Calculated properties

compound, space group, method, volume [Å³ per atom], observed
tetragonal GaReSi, "P4/nmm, no. 129", DFT-r2SCAN, 14.6, -
cubic ThLa3, "Pm-3m, no. 221", DFT-r2SCAN, 35.0, -
CsAgF4, I4/mcm, r2SCAN+rVV10, 19.5, -
monoclinic K2SiTe3, "P21/m, no. 11", r2SCAN+rVV10, 35.8, -
hexagonal InScS2, "P63/mmc, no. 194", DFT-r2SCAN, 22.5, -
orthorhombic ZnCuSeBr, "Pmmn, no. 59", r2SCAN+D4, 22.5, -
ZrTi2Hg, P42/mmc, DFT-PBEsol, 18.3, -
tetragonal NaMg4As3O12, "I-42d, no. 122", DFT-r2SCAN, 11.1, "volume 11.18 Å³/atom (293 K, diffraction)"
Cs2ZnSiTe4, Imm2, r2SCAN+rVV10, 39.6, -
trigonal WSeS, "P-3m1, no. 164", r2SCAN+rVV10, 19.6, -
monoclinic ZnGeCl4, "P21/c, no. 14", r2SCAN+D4, 26.3, -
K2AcNb2O7, I4/mmm, DFT-r2SCAN, 14.8, -